DFT results

BiIn4 [Cmce] / DFT (PBEsol) / ρ_calc: 7.666 g/cm^3 / mean nearest-neighbour (NN) spacing: 2.987 angstrom / lattice parameter a: 11.84 angstrom / b-axis lattice constant: 7.143 angstrom / cell parameter along the c axis: 6.844 angstrom / minimum distance from Bi to any other atom: 3.114 angstrom
Mg3PbSeTe3 [Pmm2] / PET-OMat-S+D3(BJ) (machine-learned potential) / frequency of the lowest Γ-point optical mode (negative values denote imaginary frequencies): 23.66 cm⁻¹
Hf9Mg2CaP3 [P-3m1] / MACE-MPA-0 (machine-learned potential) / compression modulus: 105 GPa
Zr2BiN [P63/mmc], on the lattice of Zr2InN / AM05 / theoretical energy gap: 0.00 eV
B1 ZnS, R-3m starting geometry / DFT-LDA / density of states within about 0.2 eV of the Fermi energy: 0.255 states/eV per atom / mean carrier speed at the Fermi energy: 3.924 10⁵ m/s / total energy per atom referenced to the wurtzite (B4) structure: 276.8 meV/atom
Nb2Rh2TlSb [I-42d] / MS2 (remark: doubtful: it includes the strain energy of another functional's geometry) / ΔEf: -0.36 eV/atom
NaLaHf2O6 [R3] / SevenNet-0+D3(BJ) (machine-learned potential) / ΔEf: -3.39 eV/atom
Al2HfF8 [C2/m], in the HfGa2F8 lattice / DD-RSH-CAM / theoretical Eg (direct): 5.954 eV
AgCaAs [P63mc] / r2SCAN meta-GGA / volume per atom: 22.2 Å^3/atom; vs lab value: AgCaAs (P-62m): volume = 21.32 Å³/atom (diffraction)
Au3W [Pmmn], under uniaxial strain of +0.75% in the [010] direction / BLYP / density of states within about 0.2 eV of the Fermi energy: 1.239 states/eV per atom / strain energy Es: 0.347 meV/atom / axial stress under uniaxial loading (tensile positive): 0.796 GPa
Ni2Se [Cmcm], under uniaxial strain of +1% in the [001] direction / optB88-vdW / density of states within about 0.2 eV of the Fermi energy: 1.115 states/eV per atom
HfZrPdS6 [P1], +2% biaxial strain in the (010) plane, other dimensions held / r2SCAN meta-GGA / me*: 0.70 mₑ
Al2Rh3Mo [P4/mmm], under uniaxial strain of -0.75% in the [001] direction / DFT (PBEsol) / strain energy Es: 0.569 meV/atom / axial stress under uniaxial loading (tensile positive): -1.918 GPa
AlScY2O6 [R-3], under uniaxial strain of +0.8% in the [0001] direction / DFT-LDA / theoretical Eg (direct): 4.407 eV
CuLa3 [Pnma], +1.5% biaxial strain in (001), no Poisson relaxation / DFT (PBEsol) / density of states within about 0.4 eV of the Fermi energy: 1.335 states/eV per atom / strain energy Es: 3.539 meV/atom / ⟨σ∥⟩ (tension positive): 1.227 GPa
C3H9ClSi [P21/m], biaxial ε∥ = +1%, (100) plane / r²SCAN+rVV10 / theoretical energy gap: 6.29 eV
FePdS2 [P-6m2], at 4 GPa / r2SCAN meta-GGA (remark: doubtful) / volume per atom: 15.3 Å^3/atom
PtCsF6 [R-3m], ε = -3% along [1-100], all other strain components zero / r2SCAN meta-GGA / mean nearest-neighbour (NN) spacing: 2.037 angstrom / shortest Cs–X distance (X in the first shell): 2.949 angstrom / maximum first-shell Cs–neighbour separation r_max: 3.235 angstrom
CuCo [P3m1], under an applied pressure of 2 GPa / DFT (PBEsol) / lattice parameter a: 2.467 angstrom / cell parameter along the c axis: 8.154 angstrom / ρ_calc: 9.466 g/cm^3 / mean nearest-neighbour (NN) spacing: 2.422 angstrom / average distance from the Co site to its 12 nearest neighbors: 2.458 angstrom
TiZrHfSiO8 [I-4] / HSE06 hybrid DFT / theoretical energy gap: 4.80 eV
IrFe6Hf [P4/mmm] / DFT (PBEsol) (remark: doubtful) / magnetocrystalline anisotropy energy (MAE, easy axis positive): -0.118 meV/atom / volumetric magnetocrystalline anisotropy Kmc (positive for easy axis, negative for easy plane): -1.510 MJ/m³
Hf3Pb2BaO9 [Cmmm] / MACE-MPA-0 (machine-learned potential) / ΔEf: -2.98 eV/atom
Au2Ag7 [I4/mmm] / DFT-LDA (remark: doubtful) / density of states within about 0.2 eV of the Fermi energy: 0.232 states/eV per atom
Cd3SbI3 [Pm] / MS-PBEl / volume per atom: 43.6 Å^3/atom